ErHCl (R-3m): calculated and measured properties

### Lattice constant c
| source | value | notes |
|---|---|---|
| measured | 27.188 Å | diffraction |
| rVV10 | 27.14 Å | calculated |

### Lattice constant a
| source | value | notes |
|---|---|---|
| measured | 3.705 Å | diffraction |
| rVV10 | 3.806 Å | calculated |

### Volume
| source | value | notes |
|---|---|---|
| measured | 17.95 Å³/atom | diffraction |
| r2SCAN+rVV10 | 17.53 Å³/atom | calculated |
| r2SCAN+D3(BJ) | 18.03 Å³/atom | calculated |
| rev-vdW-DF2 | 17.63 Å³/atom | calculated |
| rVV10 | 18.91 Å³/atom | calculated |